Calculated properties

At the vdW-DF level, lead(II) oxide (space group Pnma, No. 62) shows an atomic volume of 21.6 Å3/atom. In experiments on PbO (P4/nmm), the volume is 19.83 Å³/atom (295 K, diffraction).
At the r2SCAN level, Hf8SbAs3 (space group Amm2, No. 38) shows an atomic volume of 19.7 Å3/atom.